Within WC, FeNi5 (P4/mmm) is found to have a magnetization M of 0.94 μ_B/atom. Ti2ZnGe (P4/mmm) was studied in PBEsol+DMFT, where its maximum long-time d-shell magnetic moment in the paramagnetic phase equals 0.248 μB, its largest instantaneous d-shell magnetic moment equals 1.672 μB and its quasiparticle mass enhancement 1/Z equals 1.278. Within rev-vdW-DF2, 2H-tantalum diselenide (P63/mmc) is found to have a V/N of 22.6 A^3/atom. Experiment gives it a volume of 21.58 Å³/atom (diffraction). Within LDA (VWN), Au5Sn (R32) (at 10 GPa) is found to have an average DOS within approximately ±0.2 eV of the Fermi level of 0.265 states/eV per atom. Cu2PbSe2Te (Imm2) was studied in DFT-r2SCAN, where its E_form equals -0.22 eV per atom. CoTe5 (P2/m) (at 1 GPa) was studied in DFT (LDA), where its V/N equals 26.9 A^3/atom. Within DFT-PBEsol, beta-Si3N4 (P63/m) (+2.25% shear strain between [0001] and [1-100]) is found to have a lowest ω_opt(Γ) (< 0 if imaginary) of 174.1 1/cm, a direction-averaged optical dielectric constant of 4.320 and a n_avg (long-wavelength limit, mean over directions) of 2.079. Experiment gives unstrained Si3N4 (P63/m) an electronic permittivity of 4. Experiment gives unstrained Si3N4 (β, P63/m) a refractive index of 2.05 (at 589 nm, in the basal plane). HfTiNbCu (P4mm) (on the lattice of HfTiNbAu) was studied in DFT-PBEsol, where its basal-plane resistivity due to electron-phonon scattering at 300 K equals 43.58 uOhm cm, its 300 K lattice-scattering resistivity along c equals 60.45 uOhm cm, its electron-phonon coupling constant λ equals 0.980 and its conduction-electron mean free path at 300 K equals 1.928 nm. InB4N5 (Imm2) (at 4.5 GPa) was studied in DFT-HSE06, where its computed lowest direct band-gap energy E_dir equals 3.562 eV. K2CdPbO4 (I-42m) was studied in DFT-r2SCAN (remark: doubtful), where its m_h* (harmonic average over directions) equals 2.823 m_0. BaSrCdMoO6 (F-43m) was studied in DFT-r2SCAN, where its V/N equals 14.2 A^3/atom. Within WC, ScNiGa (P63/mmc) (remark: doubtful: it includes the strain energy of another functional's geometry) is found to have an E_form of -0.67 eV per atom. Within DFT-r2SCAN, Lu3RhNi2 (P4/mmm) is found to have an average DOS within approximately ±0.4 eV of the Fermi level of 0.565 states/eV per atom. Cu2MnGeSe4 (I-42m) was studied in PET-OMat-S (machine-learned potential), where its E_form equals -0.30 eV per atom. Within DFT-PBEsol, YIn3Cu4O8 (R-3m) is found to have an electron band mass of 0.64 m_0. Within DFT-r2SCAN, MnSbO2I (P21/m) (remark: not the ground state) is found to have an E_form of -1.39 eV per atom.